DFT results

Hf6Ge7Se7 in No. 38 | r²SCAN | cell volume per atom 19.6 A^3/atom
Th2O2S in P-3m1 | r²SCAN | cell volume per atom 18.2 A^3/atom
SnB6 in No. 166 | r²SCAN | cell volume per atom 12.0 A^3/atom
CrSi11O25 in C2 | r²SCAN | cell volume per atom 15.2 A^3/atom
AcGaO3 in No. 167 | r²SCAN | cell volume per atom 12.3 A^3/atom
Sc2WC2 in C2/c | r²SCAN | cell volume per atom 14.0 A^3/atom
Ag (silver) in No. 38, no spin | r2SCAN+rVV10 | cell volume per atom 17.2 A^3/atom [lab value: Ag (Fm-3m): volume 17.05 Å³/atom (293 K, diffraction)]
KNaMo3O10 in No. 62 | r2SCAN+U | cell volume per atom 14.3 A^3/atom
Ti4Al3Si in No. 139 | r²SCAN | cell volume per atom 15.5 A^3/atom
CoMnTe2 in No. 164 | r²SCAN | cell volume per atom 21.4 A^3/atom
PuV2O7 in No. 205 | r²SCAN | cell volume per atom 19.6 A^3/atom
LaYSe3 in No. 63 | r2SCAN+rVV10 | cell volume per atom 27.4 A^3/atom
ScHf7Au8In8 in F-43m | r²SCAN | cell volume per atom 22.2 A^3/atom
Sr2Ir3O9 in No. 63 | SCAN | cell volume per atom 12.8 A^3/atom
La2Zn2SbAsO2 in No. 51 | HSE | cell volume per atom 20.4 A^3/atom
BP in R3m | HSE | cell volume per atom 11.6 A^3/atom [lab value: BP (F-43m): volume 11.77 Å³/atom (diffraction)]